How well do first-principles methods describe MoSi2-type Ti2Pd?

Lattice constant a: calculated: DFT-r2SCAN 3.101 Å; DFT-PBEsol 3.088 Å; DFT-PBE 3.12 Å; rev-vdW-DF2 3.098 Å | experiment: 3.09 Å (C11b); 3.096 Å (C11b)
Volume: calculated: revPBE 16.49 Å³/atom; DFT-PBEsol 15.55 Å³/atom; DFT (LDA) 15.08 Å³/atom; MS-B86bl 16.02 Å³/atom; GAM 16.42 Å³/atom; HSE03 15.89 Å³/atom; DFT-HSE06 15.85 Å³/atom; optB88-vdW 16.09 Å³/atom; MS1 15.96 Å³/atom; r²SCAN+D3(BJ) 15.61 Å³/atom; vdW-DF-cx 15.68 Å³/atom; DFT-PBE 16.16 Å³/atom; DFT-r2SCAN 15.93 Å³/atom; rev-vdW-DF2 15.81 Å³/atom | experiment: 16.00 Å³/atom (diffraction)
Lattice constant c: calculated: DFT-PBEsol 9.787 Å; DFT-PBE 9.975 Å; DFT-r2SCAN 9.938 Å; rev-vdW-DF2 9.884 Å | experiment: 10.084 Å (C11b); 10.05 Å (MoSi2 type); 10.104 Å (C11b)